{"formula": "BaPbHf2O6", "sg": "Pmm2, #25", "xc": "GGA-PBE", "electron band mass [m0]": 0.97}
{"formula": "NbMoS4", "case": "two-dimensional crystal", "xc": "GGA-PBE", "near-Fermi-level density of states (DOS, window half-width ≈ 0.2 eV) [states/eV per atom]": 0.479}
{"formula": "VFe5Sn2Ge2", "sg": "Cm, #8", "xc": "r²SCAN", "remark": "doubtful", "net magnetic moment μ [μ_B/atom]": 1.00}
{"formula": "ordered Sn0.25Ge0.375Si0.375", "sg": "Cm, #8", "xc": "GGA-PBEsol", "d_min(Ge–first shell) [angstrom]": 2.406, "longest Ge bond length in the first coordination shell [angstrom]": 2.626}
{"formula": "ordered NbNiGe0.5Si1.5", "sg": "Pm, #6", "xc": "SevenNet-l3i5 (machine-learned potential)", "remark": "doubtful: it relaxed to a cell whose proportions differ from the given one's by over 8%", "arithmetic mean of the Voigt and Reuss shear moduli [GPa]": 50.69, "E_Hill [GPa]": 135.7}
{"formula": "RuCo2Si6", "sg": "Immm", "xc": "PET-OMat-S (machine-learned potential)", "wavenumber of the lowest-lying optical phonon at the Brillouin zone centre (negative if imaginary) [1/cm]": 90.69}
{"formula": "ZrO2", "sg": "P42/nmc", "xc": "GW (G0W0@PBEsol)", "computed E_g [eV]": 5.61, "measured": "band gap 5.8 eV (tetragonal)"}
{"formula": "ordered HgSe0.5Te0.5", "sg": "P-4m2, #115", "case": "+5.4% shear strain between [110] and [001]", "xc": "GGA-PBE", "⟨d_NN⟩ [angstrom]": 2.758, "d_min(Te–first shell) [angstrom]": 2.835, "longest Te bond length in the first coordination shell [angstrom]": 2.887}
{"formula": "Ba2AlTaO6", "sg": "P4/mmm, #123", "case": "+2% biaxial strain in the (001) plane", "xc": "GGA-PBEsol", "remark": "doubtful", "electron band mass [m0]": 0.43}
{"formula": "ordered In0.25Ga0.75As", "sg": "Amm2, #38", "xc": "SevenNet-0 (machine-learned potential)", "remark": "without LO-TO splitting", "highest Γ-point phonon frequency [1/cm]": 218}
{"formula": "ordered TaWSe3.5Te0.5", "sg": "P1, #1", "case": "+1.6% uniaxial strain along [001]", "xc": "r²SCAN+D3(BJ)", "a [angstrom]": 3.395, "b-axis length [angstrom]": 5.974, "c lattice constant [angstrom]": 13.53, "density [g cm⁻³]": 8.823, "⟨d_NN⟩ [angstrom]": 2.572, "d_min(Se–first shell) [angstrom]": 2.546}
{"formula": "elpasolite Cs2AgBiBr6", "case": "-2.4% biaxial strain in the (001) plane", "xc": "GGA-PBEsol", "E_strain [meV per atom]": 7.499, "mean biaxial stress (tension positive) [GPa]": -1.520}
{"formula": "Ba2InSbSe5", "sg": "Cmc2_1, #36", "xc": "GGA-PBEsol", "a [angstrom]": 4.283, "b-axis length [angstrom]": 18.90, "c lattice constant [angstrom]": 13.00, "density [g cm⁻³]": 5.718, "⟨d_NN⟩ [angstrom]": 2.774, "d_min(In–first shell) [angstrom]": 2.556, "measured": "a = 4.305, b = 18.968, c = 13.034 Å (153 K, diffraction, on the paper's own axes); Ba2InSbSe5 (orthorhombic): density 5.65 g/cm³ (153 K, calculated from X-ray cell)"}
{"formula": "SnBi2P2I2", "sg": "R3m, #160", "case": "at 6 GPa", "xc": "DFT-LDA", "near-Fermi-level density of states (DOS, window half-width ≈ 0.2 eV) [states/eV per atom]": 0.462}
{"formula": "CoPtCu", "sg": "P3m1, #156", "case": "+1.6% biaxial strain in the (0001) plane", "xc": "MACE-MPA-0 (machine-learned potential)", "E_strain [meV per atom]": 7.417, "mean biaxial stress (tension positive) [GPa]": 5.405}
{"formula": "SiO2", "sg": "P6_322, #182", "xc": "GGA-PBEsol", "a [angstrom]": 5.061, "c lattice constant [angstrom]": 8.595, "density [g cm⁻³]": 2.093, "⟨d_NN⟩ [angstrom]": 1.613, "measured": "a = 5.01 Å (β-tridymite (intermediate)); SiO2 (hexagonal quartz-like): density 2.65 g/cm³"}